First-principles data

At the SevenNet-0 (machine-learned potential) level, a nanosheet of ZrTiSe₄ shows a formation enthalpy of -1.22 eV/atom.
According to PW91, Mn substituting for Fe in VFe2Al (space group Fm-3m) (1 in 16) (remark: doubtful: it includes the strain energy of another functional's geometry) has a ΔE_sub of 0.37 eV.
According to PBE, PrHg2 (space group P6/mmm) (remark: not the ground state) has an electronic DOS in a window of about ±0.2 eV centered on the Fermi energy of 1.909 states/eV per atom, a mean magnitude of the group velocity on the Fermi surface of 1.596 10⁵ m/s, a spin polarization near the Fermi level of 78.53 % and a maximum site-projected spin moment of 2.254 Bohr magnetons.
According to HSE06@PBE, a (001)-oriented rutile HfO₂ surface (d_slab = 8.1 Å) has a calculated minimum direct energy gap of 4.828 eV. Experiment gives bulk HfO2 (monoclinic, P21/c) a smallest direct gap of 5.61 eV (powder, 300 K, diffuse reflectance).
According to PBE+U, the (001) surface of Li2CrO3 (space group C2/c) (7.0 Å film) has a magnetic moment per atom of 0.33 μB per atom.
According to r2SCAN, Mo substituting for Ta in TaNb₄N₅ (space group P6̄m2) (site fraction 1/4) has a lattice parameter a of 2.946 angstrom, a c-axis lattice parameter of 14.37 angstrom, an average bond length at the dopant site (6 nearest neighbors) of 2.210 angstrom and a per-atom volume change ΔV/V0 of -0.359 %.
According to rSCAN, a (110)-oriented TaVRu₂ surface (space group P4/mmm) (d_slab = 8.3 Å) has an electronic DOS in a window of about ±0.2 eV centered on the Fermi energy of 1.016 states/eV per atom.
According to PBEsol, hcp Zn has an electronic DOS in a window of about ±0.2 eV centered on the Fermi energy of 0.180 states/eV per atom and a mean magnitude of the group velocity on the Fermi surface of 14.64 10⁵ m/s.